Benchmark for Bi2GeO5 (Cmc21)

Volume: measured: 14.46 Å³/atom (diffraction) | calculated: r²SCAN+rVV10 14.34 Å³/atom; SG4 14.4 Å³/atom; PET-OMAD-S (machine-learned potential) 14.41 Å³/atom; DFT-PBE 15.24 Å³/atom; r²SCAN+D4 14.44 Å³/atom; DFT (r2SCAN) 14.65 Å³/atom; MACE-MPA-0 (machine-learned potential) 15.24 Å³/atom; hybrid DFT (HSE06) 14.87 Å³/atom; MACE-MPA-0+D3(BJ) (machine-learned potential) 14.68 Å³/atom; DFT-PBEsol 14.41 Å³/atom; PET-MAD-S 1.6 (machine-learned potential) 14.71 Å³/atom